Computed values

LuNpO$_{3}$ (Pnma); r²SCAN+U; volume 14.3 Å³/atom
Pd$_{5}$AgGe$_{2}$ (Immm); DFT (r2SCAN); volume 15.7 Å³/atom
Y$_{3}$In$_{3}$HfSe$_{8}$ (R$\bar{3}$m); r²SCAN+rVV10; volume 28.8 Å³/atom
CaVF$_{5}$ (P2$_{1}$/c); r²SCAN+U; volume 14.2 Å³/atom
SrPbCdO$_{4}$ (P2/m); DFT (r2SCAN); volume 14.5 Å³/atom
NbRu$_{5}$ (Cmmm); DFT (r2SCAN); volume 14.3 Å³/atom
La2Cu4InGa3 (P-4m2); DFT (r2SCAN); volume 19.1 Å³/atom
Sr$_{2}$FeO$_{4}$ (P2$_{1}$/c); r²SCAN+U; volume 14.9 Å³/atom
Ti5Ru4In (P4/mmm); DFT (r2SCAN); volume 15.3 Å³/atom
cobalt diselenide (CoSe$_{2}$) (P$\bar{3}$m1); r²SCAN+rVV10; volume 17.7 Å³/atom [lab value: CoSe2 (Pa-3): volume = 16.76 Å³/atom (diffraction)]
Hf$_{3}$Pd$_{4}$As$_{4}$ (Pm); DFT (r2SCAN); volume 17.9 Å³/atom
NaPb2NpTe4 (P2/m); r²SCAN+rVV10; volume 33.4 Å³/atom